First-principles data

When TmTe (Fm-3m) is measured, the band gap is 0.3 eV (approximate value). With r2SCAN0, we obtain for rock-salt TmTe (Fm-3m) (4f electrons treated as valence) a calculated electronic band gap of 1.4 eV.

In experiments on BeTe (F-43m), the band gap is 2.8 eV. With DFT-HSE06, we obtain for B3 BeTe a calculated electronic band gap of 2.6 eV.

Experiment gives LiBr (Fm-3m) a band gap of 7.9 eV. With DFT-r2SCAN, we obtain for rock-salt LiBr a calculated electronic band gap of 5.9 eV.

Experiment gives ThOTe (P4/nmm) an optical gap of 1.45 eV (at an unstated temperature, by optical absorption, on a single crystal). Calculations on ThOTe (P4/nmm) with DFT-HSE06 (remark: it relaxed far from the starting structure) yield a calculated electronic band gap of 1.4 eV.

Calculations on Bi2I4O13 (P2_12_12_1) with PBE0 yield a calculated electronic band gap of 5.4 eV.

In experiments on HgCl2 (Pnma), the band gap is 4.4 eV. Calculations on HgCl2 (Pnma) (geometry optimized at the r²SCAN+rVV10 level) with CAM-B3LYP yield a calculated electronic band gap of 7.1 eV.

Calculations on Rb2CuCl4 (Cmce) with B3LYP yield a calculated electronic band gap of 2.8 eV.

Measurements on V3Sn (Pm-3n) find a band gap of 0 eV (A15, a metal, no gap). Calculations on A15 V3Sn with AM05 yield a calculated electronic band gap of 0.0 eV.